Li₂CoN (space group P4/mmm) by HSE → calculated direct band gap 1.94 eV
Rb₂ScCuP₂ (space group P4̄m2) by r²SCAN+rVV10 → B0 33 GPa
Al₃₂AsP₃₁ (space group P4̄3m) by an optimally tuned hybrid (PBE-based) → short-range HFX fraction αSR (tuned) 29.9 %, spread Ω of the Wannier function used in the optimal tuning 2.66 Å²
GeTe₂(011̄2) surface (space group P3̄m1) by r²SCAN+rVV10 → surface energy γ 0.3 J m⁻²
Magnéli phase V₄O₇(011) surface by r²SCAN → surface energy γ 1.1 J m⁻²
ZnTlGaSb₂ (space group P4bm), spin-paired calculation by r²SCAN+rVV10 → B0 51 GPa
pyrochlore Ca₂Ru₂O₇ by r²SCAN+U → total magnetic moment per atom 0.0 μ_B/atom
LuTa₂C₃(001) surface (space group Immm) by r²SCAN → surface energy γ 1.5 J m⁻²
RbTaSb₂ (space group C2/c) by r²SCAN → maximum atomic magnetic moment μ_max 0.33 μ_B, μ0M 0.00 T, modulus of the electron spin polarization P(EF) 0.00 %, energy of the lowest non-ferromagnetic order relative to the ferromagnetic state -6 meV per magnetic atom
Li₃CuCd₆ (space group P2₁/m) by r²SCAN+rVV10 → formation enthalpy -0.1 eV/atom
BiReO₄ (space group Cmcm) by r²SCAN → formation enthalpy -1.6 eV/atom
HfSb6SiTe12 (space group P3m1) by r²SCAN+rVV10 → B0 30 GPa
CaPd₅ (space group P6/mmm) by r²SCAN → cell volume per atom 18 Å^3/atom; vs experiment: volume 16.15 Å³/atom (diffraction)
Ni₃GeTe₂ (space group P6₃/mmc) by r²SCAN+rVV10 → volumetric mass density 7.70 g/cm^3, cohesive energy 4.22 eV/atom, total density of states (TDOS) at EF 0.564 per eV per atom; vs experiment: density 7.89 g/cm³ (hexagonal, X-ray density)
Cd₂SnO₄ (space group Pbca) by HSE → calculated band gap 2.0 eV
Ba23PbMo8O48 (space group P-1) by HSEsol → formation enthalpy -2.6 eV/atom